With HSEsol, we obtain for GaSbO4 in I41md a volume of 10.5 Å3/atom.

With r²SCAN, we obtain for hexagonal ordered Sr0.5Ca0.5GaAl in P-6m2 a volume of 25.3 Å3/atom.

Calculations on cubic LuUAl4 in F-43m with GGA-PBE yield a volume of 19.7 Å3/atom.

Calculations on tetragonal SrLa2Ga2O7 in I4/mmm with PBE0 yield a volume of 12.7 Å3/atom.

With r²SCAN, we obtain for Li3AlSiO5 in Cm a volume of 7.6 Å3/atom. Experiment gives Li3AlSiO5 (Pna21) a volume of 9.91 Å³/atom (296 K, diffraction).

Calculations on KFeSe2 in C2/c with r2SCAN+rVV10 yield a volume of 27.0 Å3/atom.

Calculations on tetragonal ordered In0.25Ga0.75As in I-42m with r²SCAN yield a volume of 24.1 Å3/atom.

With r2SCAN+U, we obtain for orthorhombic GdCrO3 in Cmcm a volume of 11.1 Å3/atom. In the lab, GdCrO3 (Pnma) shows a volume of 11.13 Å³/atom (diffraction).

With r²SCAN, we obtain for hexagonal W5CoC6 in P-62m (without spin polarization) a volume of 10.1 Å3/atom.

Calculations on cubic Fe3PtN in Pm-3m with r2SCAN+rVV10 yield a volume of 11.3 Å3/atom.

Calculations on ThAg2P2 in P-3m1 with r²SCAN yield a volume of 21.1 Å3/atom.

Calculations on monoclinic K2Al2As2O7 in Cm with r2SCAN+rVV10 yield a volume of 16.4 Å3/atom.

With HSEsol, we obtain for orthorhombic Hg3S2I2 in Imma a volume of 31.5 Å3/atom.

Calculations on rhombohedral Al3O2 in R-3m (without spin polarization) with r²SCAN yield a volume of 12.0 Å3/atom.

Calculations on orthorhombic U5B2C5 in Cmmm with r²SCAN yield a volume of 14.0 Å3/atom.

With r²SCAN, we obtain for EuWB4 in Cmmm a volume of 10.9 Å3/atom.

Calculations on Sr4Ni2Cr2O11 in C2/m with r²SCAN yield a volume of 12.9 Å3/atom.

With HSE06, we obtain for trigonal B5PS4 in P3m1 a volume of 14.8 Å3/atom.

With r²SCAN, we obtain for orthorhombic Be(BF4)F in Cmc21 a volume of 12.6 Å3/atom.

With r²SCAN, we obtain for Ba2ZnSb2 in Ibam a volume of 36.2 Å3/atom. Experimentally, it has a volume of 35.37 Å³/atom (200 K, diffraction).

With r²SCAN, we obtain for Li4AgCl5 in P21 a volume of 21.5 Å3/atom.

With GGA-PBE, we obtain for hexagonal La2O2S in P-3m1 a volume of 19.9 Å3/atom. In experiments on it, the volume is 19.70 Å³/atom (diffraction).

With r2SCAN+U, we obtain for Ca2VO4 in Cmce a volume of 12.1 Å3/atom.

Calculations on orthorhombic Ra3Fe2O7 in Ccce with r2SCAN+U yield a volume of 15.1 Å3/atom.